Q: What does SevenNet-l3i5 (machine-learned potential) give for cubic Cs2SiF6 (Fm-3m, #225)?
A: The V/N is 21 Å³/atom.
Measurements on it find a volume of 19.52 Å³/atom (diffraction).

Task: estimate the PBE result for HfNiSi2 (Pmn21).
Answer: V/N 14 Å³/atom